Computed values

Within rMS-RPBEl, TiTaCo (Fmmm, #69) is found to have a calculated electronic band gap of 0.0 eV.

Within DFT (PBEsol), Pt3Ni (P4/mmm) (+1.6% uniaxial strain along [001]) is found to have a V/N of 14 A^3/atom.

C6H12N2PdS4 (P-1, #2) (P = 4.5 GPa) was studied in PET-OMat-S+D3(BJ) (machine-learned potential), where its V/N equals 9 A^3/atom.

Within r2SCAN meta-GGA, In5AlN4As2 (P3m1, #156) is found to have a density of states within about 0.4 eV of the Fermi energy of 0.129 states/eV per atom.

CuZn5Ga4 (R-3m, #166) was studied in HSE12s, where its calculated electronic band gap equals 0.0 eV.

C2H10N2Se5 (P21212) was studied in vdW-DF2, where its hole effective mass (harmonic mean over directions) equals 2.396 m₀.

Within SevenNet-0 (machine-learned potential), MnGa4 (Im-3m, #229) ((110) plane strained biaxially by +1%) (remark: not the ground state) is found to have a V/N of 18 A^3/atom.

Within rSCAN, Zn2BeCd3Se6 (P3m1, #156) (remark: doubtful: it includes the strain energy of another functional's geometry) is found to have a heat of formation of -0.8 eV/atom.

Within TASK, 2H-WSe2 is found to have a hole effective mass (harmonic mean over directions) of 0.785 m₀. In experiments on WSe2 (single layer, P63/mmc), the hole mass is 0.54 m_e (monolayer, film, ARPES).

Within DFT (PBEsol), WGe4C5 (R3m, #160) (keeping the WSi4C5 lattice) is found to have a density of states within about 0.2 eV of the Fermi energy of 0.131 states/eV per atom.

K2InBiCl6 (R3, #146) was studied in HSE06 hybrid DFT, where its V/N equals 35 A^3/atom.

Within r2SCAN meta-GGA, GaNbO4 (P1, #1) (P1 ordering, 62% unlike pairs) is found to have a theoretical density of 5.001 g/cm3, a mean nearest-neighbour distance of 1.875 angstrom, a length of lattice vector a of 6.497 angstrom, a b-axis lattice constant of 7.480 angstrom and a c-axis lattice parameter of 7.708 angstrom.

P4Se2S3 (C2/c, #15) was studied in r2SCAN+rVV10, where its hole effective mass (harmonic mean over directions) equals 0.736 m₀ and its median energy of optical excitations equals 4.301 eV.

Nb2CN (P-3m1) (+1.5% biaxial strain in the (10-10) plane, other dimensions held) was studied in r2SCAN meta-GGA, where its density of states within about 0.4 eV of the Fermi energy equals 0.388 states/eV per atom, its E(ε) − E(0) equals 11.03 meV per atom and its mean in-plane normal stress in the tension-positive convention equals 10.70 GPa.

Within EAM (force field), Co3Pt4Cu5 (P3m1, #156) (+0.75% [11-20] uniaxial strain) is found to have a V/N of 13 A^3/atom.

Within r2SCAN meta-GGA, AuCu2GeTe4 (I-42m, #121) (+3% biaxial strain in (001), no Poisson relaxation) is found to have a mean nearest-neighbour distance of 2.637 angstrom, a shortest Te–neighbor distance in the first coordination shell of 2.608 angstrom and a longest Te bond length in the first coordination shell of 2.755 angstrom.

SmBi2O4Cl (P4/mmm, #123) was studied in SOGGA, where its V/N equals 16 A^3/atom. In the lab, it shows a volume of 16.90 Å³/atom (diffraction).

Mg4La4BiAs3O2 (Amm2, #38) was studied in r2SCAN meta-GGA, where its theoretical density equals 6.176 g/cm3, its mean nearest-neighbour distance equals 2.546 angstrom, its length of lattice vector a equals 6.136 angstrom, its b-axis lattice constant equals 6.135 angstrom, its c-axis lattice parameter equals 15.98 angstrom and its mean distance d_avg of the 9 nearest atoms from the As site equals 3.062 angstrom.

Cr2Ir (C2/m) was studied in DFT-LDA, where its density of states within about 0.2 eV of the Fermi energy equals 0.953 states/eV per atom.

Rb2MgF2I2 (I4/mmm, #139) was studied in DFT (PBEsol), where its lowest ω_opt(Γ) (< 0 if imaginary) equals -190.1 cm⁻¹.

U2Ni2In (P4/mbm) (+0.8% biaxial strain in the (001) plane) was studied in DFT-LDA, where its V/N equals 18 A^3/atom.

C7H3IN4 (P21, #4) (P = 4.5 GPa) was studied in HISS, where its calculated electronic band gap equals 3.2 eV.

Within PET-OMat-S (machine-learned potential), SrSc2HfO6 (P-6m2, #187) is found to have a lowest ω_opt(Γ) (< 0 if imaginary) of -282.1 cm⁻¹.

Within r2SCAN-L, BiGa2AlN4 (Ama2) is found to have a hole effective mass (harmonic mean over directions) of 0.940 m₀.